First-principles data

Formula, Symmetry, System, Theory, Remark, Result, measured
NiCu2, Fm-3m, "(110) surface, 11.4 Å film", GGA-PBE, doubtful: it includes the strain energy of another functional's geometry, surface energy 1.22 J/m², -
wurtzite indium mononitride(10-10), "P6_3mc, No. 186", 9.3 Å film, GGA-PBE, -, surface energy 1.17 J/m², -
KBiS2, R-3m, "(11-20) surface, 10.2 Å film", r2SCAN+rVV10, doubtful: it includes the strain energy of another functional's geometry, surface energy 0.61 J/m², -
ordered Sc0.6Al0.4N, "R-3m, No. 166", "substitutional Zn on the Al site, 25% Zn", GGA-PBEsol, -, "cell length a 3.082 Å; length of lattice vector c 37.27 Å; doped-site bond distance d_avg, averaged over the 6 nearest neighbours 2.197 Å; volume change per atom 1.743 %", -
rhombohedral diantimony triselenide, -, "2D sheet, 2 layers", r2SCAN+D3(BJ), -, ionization energy 5.34 eV, "Sb2Se3 (orthorhombic, Pbnm setting, Pnma): ionisation energy 5.13 eV ((100) face, XPS valence band edge and secondary electron cut-off)"
MnFeSSe, "Pmm2, No. 25", "2D sheet, 1 layer", LDA, doubtful: it includes the strain energy of another functional's geometry, ΔEf -0.40 eV per atom, -
LaIrSi3, "I4mm, No. 107", "substitutional As on the Si site (5-fold site), 1 in 15", vdW-DF-cx, -, density of electronic states g(E) within roughly 0.4 eV on either side of the Fermi level 0.322 states/eV per atom, -
CrTaO4, Cmmm, "Nb substituting for Ta, 1 in 4", GGA-PBEsol, -, "cell length a 6.451 Å; unit-cell parameter b 6.553 Å; length of lattice vector c 3.037 Å; doped-site bond distance d_avg, averaged over the 6 nearest neighbours 1.992 Å; volume change per atom -0.205 %", -